Simulation summary

| Crystal | Space group | Theory | Remark | Result | experiment |
|---|---|---|---|---|---|
| LiV4O10 | P1 | Boltzmann equation in r2SCAN+U | without scattering by spins | r2SCAN+U Boltzmann-transport phonon thermal conductivity anisotropy factor (highest/lowest direction) at T = 300 K 3.20; κ_lat along the lowest-conductivity axis (T = 300 K, BTE, r²SCAN+U) 0.71 W/(m·K); Tr(κph)/3 at 300 K from the phonon Boltzmann equation at the r2SCAN+U level 1.58 W/(m·K); average lattice thermal conductivity at 300 K for a grain size of 50 nm (r2SCAN+U) 1.3 W/(m·K) | - |
| Li2BaMnV2O8 | P-3 | Boltzmann equation in r2SCAN+U | without scattering by spins | r2SCAN+U Boltzmann-transport phonon thermal conductivity anisotropy factor (highest/lowest direction) at T = 300 K 1.15; κ_lat along the lowest-conductivity axis (T = 300 K, BTE, r²SCAN+U) 2.81 W/(m·K); κl,avg at T = 300 K from r²SCAN+U 3.10 W/(m·K) | - |
| AgCrO4 | P-1 | Boltzmann equation in r2SCAN+U | without scattering by spins | r2SCAN+U Boltzmann-transport phonon thermal conductivity anisotropy factor (highest/lowest direction) at T = 300 K 4.26; κ_lat along the lowest-conductivity axis (T = 300 K, BTE, r²SCAN+U) 0.85 W/(m·K); Tr(κph)/3 at 300 K from the phonon Boltzmann equation at the r2SCAN+U level 2.36 W/(m·K) | - |
| Li5Ni3Ti2O10 | P-1 | Boltzmann equation in r2SCAN+U | without scattering by spins | r2SCAN+U Boltzmann-transport phonon thermal conductivity anisotropy factor (highest/lowest direction) at T = 300 K 1.28; κ_lat along the lowest-conductivity axis (T = 300 K, BTE, r²SCAN+U) 4.94 W/(m·K); κl,avg at T = 300 K from r²SCAN+U 5.76 W/(m·K) | - |
| Bi4MnFe3O12 | P1 | Boltzmann equation in r2SCAN+U | without scattering by spins | r2SCAN+U Boltzmann-transport phonon thermal conductivity anisotropy factor (highest/lowest direction) at T = 300 K 1.31; κ_lat along the lowest-conductivity axis (T = 300 K, BTE, r²SCAN+U) 2.29 W/(m·K); κl,avg at T = 300 K from r²SCAN+U 2.70 W/(m·K) | - |
| LiNi2O4 | Imma | Boltzmann equation in r2SCAN+U | without scattering by spins | r2SCAN+U Boltzmann-transport phonon thermal conductivity anisotropy factor (highest/lowest direction) at T = 300 K 1.26; κ_lat along the lowest-conductivity axis (T = 300 K, BTE, r²SCAN+U) 23.07 W/(m·K); κl,avg at T = 300 K from r²SCAN+U 25.12 W/(m·K) | - |
| ilmenite-type MnTiO3 | - | Boltzmann equation in r2SCAN+U | without scattering by spins | r2SCAN+U Boltzmann-transport phonon thermal conductivity anisotropy factor (highest/lowest direction) at T = 300 K 1.17; κ_lat along the lowest-conductivity axis (T = 300 K, BTE, r²SCAN+U) 7.48 W/(m·K); κl,avg at T = 300 K from r²SCAN+U 8.34 W/(m·K) | - |
| MnTeO3 | Pnma | Boltzmann equation in r2SCAN+U | without scattering by spins | r2SCAN+U Boltzmann-transport phonon thermal conductivity anisotropy factor (highest/lowest direction) at T = 300 K 1.36; κ_lat along the lowest-conductivity axis (T = 300 K, BTE, r²SCAN+U) 2.04 W/(m·K); Tr(κph)/3 at 300 K from the phonon Boltzmann equation at the r2SCAN+U level 2.36 W/(m·K); average lattice thermal conductivity at 300 K for a grain size of 20 nm (r2SCAN+U) 1.57 W/(m·K) | - |
| CuTi2O2(PO4)2 | P21/c | Boltzmann equation in r2SCAN+U | without scattering by spins | r2SCAN+U Boltzmann-transport phonon thermal conductivity anisotropy factor (highest/lowest direction) at T = 300 K 1.28; κ_lat along the lowest-conductivity axis (T = 300 K, BTE, r²SCAN+U) 2.93 W/(m·K); Tr(κph)/3 at 300 K from the phonon Boltzmann equation at the r2SCAN+U level 3.45 W/(m·K); average lattice thermal conductivity at 300 K for a grain size of 20 nm (r2SCAN+U) 2.3 W/(m·K) | - |
| CrVO4 | C2/m | Boltzmann equation in r2SCAN+U | without scattering by spins | r2SCAN+U Boltzmann-transport phonon thermal conductivity anisotropy factor (highest/lowest direction) at T = 300 K 2.07; κ_lat along the lowest-conductivity axis (T = 300 K, BTE, r²SCAN+U) 9.29 W/(m·K); κl,avg at T = 300 K from r²SCAN+U 13.39 W/(m·K) | - |
| La2NiO4 | P42/ncm | Boltzmann equation in r2SCAN+U | without scattering by spins | r2SCAN+U Boltzmann-transport phonon thermal conductivity anisotropy factor (highest/lowest direction) at T = 300 K 1.05; κ_lat along the lowest-conductivity axis (T = 300 K, BTE, r²SCAN+U) 2.76 W/(m·K); κl,avg at T = 300 K from r²SCAN+U 2.81 W/(m·K) | - |
| Na3NiO3 | P-1 | Boltzmann equation in r2SCAN+U | without scattering by spins | r2SCAN+U Boltzmann-transport phonon thermal conductivity anisotropy factor (highest/lowest direction) at T = 300 K 1.25; κ_lat along the lowest-conductivity axis (T = 300 K, BTE, r²SCAN+U) 2.40 W/(m·K); κl,avg at T = 300 K from r²SCAN+U 2.72 W/(m·K) | - |
| MnSiO3 | P21/c | Boltzmann equation in r2SCAN+U | without scattering by spins | r2SCAN+U Boltzmann-transport phonon thermal conductivity anisotropy factor (highest/lowest direction) at T = 300 K 2.15; smallest principal value of the r2SCAN+U lattice thermal conductivity tensor at 300 K 2.69 W/(m·K); Tr(κph)/3 at 300 K from the phonon Boltzmann equation at the r2SCAN+U level 3.76 W/(m·K) | - |
| Li4Cr5Ti3O16 | Cm | Boltzmann equation in r2SCAN+U | without scattering by spins | r2SCAN+U Boltzmann-transport phonon thermal conductivity anisotropy factor (highest/lowest direction) at T = 300 K 1.15; κ_lat along the lowest-conductivity axis (T = 300 K, BTE, r²SCAN+U) 4.44 W/(m·K); κl,avg at T = 300 K from r²SCAN+U 4.81 W/(m·K) | - |
| KNaMnO2 | Cccm | Boltzmann equation in r2SCAN+U | without scattering by spins | r2SCAN+U Boltzmann-transport phonon thermal conductivity anisotropy factor (highest/lowest direction) at T = 300 K 1.44; κ_lat along the lowest-conductivity axis (T = 300 K, BTE, r²SCAN+U) 1.43 W/(m·K); κl,avg at T = 300 K from r²SCAN+U 1.65 W/(m·K) | - |
| SrZnCr(PO4)2 | P-1 | Boltzmann equation in r2SCAN+U | without scattering by spins | r2SCAN+U Boltzmann-transport phonon thermal conductivity anisotropy factor (highest/lowest direction) at T = 300 K 1.65; κ_lat along the lowest-conductivity axis (T = 300 K, BTE, r²SCAN+U) 1.39 W/(m·K); κl,avg at T = 300 K from r²SCAN+U 1.90 W/(m·K) | - |
| Cd2Mn3O8 | C2/m | Boltzmann equation in r2SCAN+U | without scattering by spins | r2SCAN+U Boltzmann-transport phonon thermal conductivity anisotropy factor (highest/lowest direction) at T = 300 K 1.51; smallest principal value of the r2SCAN+U lattice thermal conductivity tensor at 300 K 8.29 W/(m·K); Tr(κph)/3 at 300 K from the phonon Boltzmann equation at the r2SCAN+U level 10.38 W/(m·K) | - |
| La3Mo2O10 | P1 | Boltzmann equation in r2SCAN+U | without scattering by spins | r2SCAN+U Boltzmann-transport phonon thermal conductivity anisotropy factor (highest/lowest direction) at T = 300 K 1.30; κ_lat along the lowest-conductivity axis (T = 300 K, BTE, r²SCAN+U) 2.04 W/(m·K); Tr(κph)/3 at 300 K from the phonon Boltzmann equation at the r2SCAN+U level 2.28 W/(m·K); average lattice thermal conductivity at 300 K for a grain size of 50 nm (r2SCAN+U) 1.7 W/(m·K) | - |
| pseudobrookite Fe2TiO5 | - | Boltzmann equation in r2SCAN+U | without scattering by spins | r2SCAN+U Boltzmann-transport phonon thermal conductivity anisotropy factor (highest/lowest direction) at T = 300 K 1.38; κ_lat along the lowest-conductivity axis (T = 300 K, BTE, r²SCAN+U) 8.12 W/(m·K); κl,avg at T = 300 K from r²SCAN+U 9.43 W/(m·K) | - |
| AuCrO4 | P-1 | Boltzmann equation in r2SCAN+U | without scattering by spins | r2SCAN+U Boltzmann-transport phonon thermal conductivity anisotropy factor (highest/lowest direction) at T = 300 K 2.47; κ_lat along the lowest-conductivity axis (T = 300 K, BTE, r²SCAN+U) 6.13 W/(m·K); κl,avg at T = 300 K from r²SCAN+U 11.42 W/(m·K) | - |
| RaSrCu2O4 | P4/mmm | Boltzmann equation in r2SCAN+U | without scattering by spins | r2SCAN+U Boltzmann-transport phonon thermal conductivity anisotropy factor (highest/lowest direction) at T = 300 K 2.37; κ_lat along the lowest-conductivity axis (T = 300 K, BTE, r²SCAN+U) 2.75 W/(m·K); Tr(κph)/3 at 300 K from the phonon Boltzmann equation at the r2SCAN+U level 5.27 W/(m·K); average lattice thermal conductivity at 300 K for a grain size of 50 nm (r2SCAN+U) 3.2 W/(m·K) | - |
| olivine-type CaMnGeO4 | - | Boltzmann equation in r2SCAN+U | without scattering by spins | r2SCAN+U Boltzmann-transport phonon thermal conductivity anisotropy factor (highest/lowest direction) at T = 300 K 1.61; κ_lat along the lowest-conductivity axis (T = 300 K, BTE, r²SCAN+U) 3.91 W/(m·K); κl,avg at T = 300 K from r²SCAN+U 5.33 W/(m·K) | - |
| NaGdTi2O6 | Pmn21 | Boltzmann equation in r2SCAN+U | without scattering by spins | r2SCAN+U Boltzmann-transport phonon thermal conductivity anisotropy factor (highest/lowest direction) at T = 300 K 1.25; κ_lat along the lowest-conductivity axis (T = 300 K, BTE, r²SCAN+U) 3.24 W/(m·K); κl,avg at T = 300 K from r²SCAN+U 3.61 W/(m·K) | - |
| AgNiCo3O8 | C2/m | Boltzmann equation in r2SCAN+U | without scattering by electrons or spins | r2SCAN+U Boltzmann-transport phonon thermal conductivity anisotropy factor (highest/lowest direction) at T = 300 K 4.84; κ_lat along the lowest-conductivity axis (T = 300 K, BTE, r²SCAN+U) 4.43 W/(m·K); κl,avg at T = 300 K from r²SCAN+U 15.02 W/(m·K) | - |
| NiV3O8 | P1 | Boltzmann equation in r2SCAN+U | without scattering by spins | r2SCAN+U Boltzmann-transport phonon thermal conductivity anisotropy factor (highest/lowest direction) at T = 300 K 1.29; κ_lat along the lowest-conductivity axis (T = 300 K, BTE, r²SCAN+U) 4.26 W/(m·K); κl,avg at T = 300 K from r²SCAN+U 4.80 W/(m·K) | - |
| rhombohedral BiFeO3 | R3c | Boltzmann equation in r2SCAN+U | without scattering by spins | r2SCAN+U Boltzmann-transport phonon thermal conductivity anisotropy factor (highest/lowest direction) at T = 300 K 1.03; smallest principal value of the r2SCAN+U lattice thermal conductivity tensor at 300 K 3.76 W/(m·K); Tr(κph)/3 at 300 K from the phonon Boltzmann equation at the r2SCAN+U level 3.84 W/(m·K) | thermal conductivity 2.17 W/(m K) (295 K, optothermal Raman thermometry) |
| La2Ni2O5 | C2/c | Boltzmann equation in r2SCAN+U | without scattering by spins | r2SCAN+U Boltzmann-transport phonon thermal conductivity anisotropy factor (highest/lowest direction) at T = 300 K 1.39; κ_lat along the lowest-conductivity axis (T = 300 K, BTE, r²SCAN+U) 2.41 W/(m·K); Tr(κph)/3 at 300 K from the phonon Boltzmann equation at the r2SCAN+U level 2.90 W/(m·K); average lattice thermal conductivity at 300 K for a grain size of 50 nm (r2SCAN+U) 2.0 W/(m·K) | - |
| spinel Cu2GeO4 | I41/amd | Boltzmann equation in r2SCAN+U | without scattering by spins | r2SCAN+U Boltzmann-transport phonon thermal conductivity anisotropy factor (highest/lowest direction) at T = 300 K 3.83; κ_lat along the lowest-conductivity axis (T = 300 K, BTE, r²SCAN+U) 6.60 W/(m·K); Tr(κph)/3 at 300 K from the phonon Boltzmann equation at the r2SCAN+U level 19.07 W/(m·K); average lattice thermal conductivity at 300 K for a grain size of 20 nm (r2SCAN+U) 6.53 W/(m·K) | - |
| Cu5FeO8 | F-43m | Boltzmann equation in r2SCAN+U | without scattering by spins | r2SCAN+U Boltzmann-transport phonon thermal conductivity anisotropy factor (highest/lowest direction) at T = 300 K 1.00; κ_lat along the lowest-conductivity axis (T = 300 K, BTE, r²SCAN+U) 14.52 W/(m·K); κl,avg at T = 300 K from r²SCAN+U 14.52 W/(m·K) | - |
| triclinic NiV2O6 | - | Boltzmann equation in r2SCAN+U | without scattering by spins | r2SCAN+U Boltzmann-transport phonon thermal conductivity anisotropy factor (highest/lowest direction) at T = 300 K 1.46; κ_lat along the lowest-conductivity axis (T = 300 K, BTE, r²SCAN+U) 4.65 W/(m·K); Tr(κph)/3 at 300 K from the phonon Boltzmann equation at the r2SCAN+U level 5.78 W/(m·K); average lattice thermal conductivity at 300 K for a grain size of 50 nm (r2SCAN+U) 3.6 W/(m·K) | - |
| RaAg2MnV2O8 | P-3 | Boltzmann equation in r2SCAN+U | without scattering by spins | r2SCAN+U Boltzmann-transport phonon thermal conductivity anisotropy factor (highest/lowest direction) at T = 300 K 1.14; κ_lat along the lowest-conductivity axis (T = 300 K, BTE, r²SCAN+U) 0.83 W/(m·K); κl,avg at T = 300 K from r²SCAN+U 0.906 W/(m·K) | - |
| ZnNi4O5 | C2/m | Boltzmann equation in r2SCAN+U | without scattering by spins | r2SCAN+U Boltzmann-transport phonon thermal conductivity anisotropy factor (highest/lowest direction) at T = 300 K 1.49; κ_lat along the lowest-conductivity axis (T = 300 K, BTE, r²SCAN+U) 15.24 W/(m·K); Tr(κph)/3 at 300 K from the phonon Boltzmann equation at the r2SCAN+U level 19.29 W/(m·K); average lattice thermal conductivity at 300 K for a grain size of 20 nm (r2SCAN+U) 6.17 W/(m·K) | - |